According to r²SCAN, InPt$_{2}$Zn (Pmm2) has a density of states within about 0.2 eV of the Fermi energy of 0.253 states/eV per atom and a Fermi velocity averaged over the Fermi surface of 11.40 10⁵ m/s.
According to r2SCAN+D3(BJ), ordered Ga$_{0.5}$Al$_{0.5}$P (C2/m) has a V/N of 20.4 Å³ per atom.
According to GGA-PBEsol, rock-salt TaC (Fm-3m) (+3% uniaxial strain along [110]) has a calculated VBM–CBM gap of 0.00 eV.
According to HSEsol+SOC, Ag$_{2}$Cu$_{3}$Ta (P4mm) (at 8 GPa) has a density of states within about 0.2 eV of the Fermi energy of 0.415 states/eV per atom.
According to HISS, CoNiSi$_{2}$Zr (I$\bar{4}$m2) has an elastic stiffness constant C$_{13}$ of 123.4 GPa, an elastic stiffness constant C$_{33}$ of 290.5 GPa, an elastic stiffness constant C$_{44}$ of 125.1 GPa, a largest single-site spin moment (m$_{max}$) of 1.612 Bohr magnetons, a Poisson's ratio (Hill) of 0.244 and a longitudinal sound speed in the polycrystalline material of 7.051 km s⁻¹.
According to PET-OMAD-S (machine-learned potential), Br$_{2}$ClInSr (P2$_{1}$/m) has a V/N of 32.7 Å³ per atom.
At the DFT-LDA level, BCRu$_{4}$Sc$_{2}$Si$_{2}$ (Amm2) shows a density of states within about 0.2 eV of the Fermi energy of 0.354 states/eV per atom.
At the HSE level, Cd$_{3}$In$_{2}$O$_{6}$ (R3m) (on the lattice of Mg3In2O6) shows a calculated VBM–CBM gap of 1.63 eV.
At the SevenNet-0 (machine-learned potential) level, tetragonal GeP (I4mm) shows a V/N of 18.9 Å³ per atom. Experiment gives GeP (C2/m) a volume of 20.75 Å³/atom (90 K, diffraction).
At the r²SCAN level, CN$_{3}$Nb$_{3}$Ru (Pm) (on the lattice of Mo3RuCN3) shows a density of states within about 0.2 eV of the Fermi energy of 0.311 states/eV per atom.
At the r2SCAN+rVV10 level, ordered Sn$_{0.5}$Ge$_{1.5}$O$_{3}$ (R3) shows an electron effective mass m* of 1.34 mₑ.
According to r2SCAN+SOC, AlGa$_{2}$Sb$_{3}$ (Cm) (remark: doubtful: it includes the strain energy of another functional's geometry) has a formation energy from the elements of -0.24 eV atom⁻¹.
At the GGA-PBEsol level, Cu$_{6}$In$_{3}$Nb$_{2}$Ta (Cmmm) shows a density of states within about 0.4 eV of the Fermi energy of 0.485 states/eV per atom, a Voigt–Reuss–Hill shear modulus of 57.84 GPa, a VRH Young's modulus of 152.8 GPa, a Poisson's ratio (Hill) of 0.321, a longitudinal sound speed in the polycrystalline material of 4.713 km s⁻¹ and a S-wave velocity of the polycrystalline material of 2.419 km s⁻¹.
According to GGA-PBEsol, magnesium metagermanate (R32) has an ε(0) of 11.4. In the lab, MgGeO3 (Pbca) shows a static permittivity of 6.8 (polycrystal, microwave dielectric measurement).
According to DD-RSH-CAM, lanthanum scandium oxide (R$\bar{3}$) (on the lattice of LaYO3) has a calculated VBM–CBM gap of 6.43 eV. Experiment gives unstrained LaScO3 (Pnma) a band gap of 6.0 eV (onset of optical conductivity).
According to GGA-PBEsol, ZnSiN2 (R-3m) (+1% uniaxial strain along [11-20]) has a strain energy E$_{s}$ of 1.086 meV atom⁻¹ and a uniaxial stress (+ tensile, − compressive) of 4.542 GPa.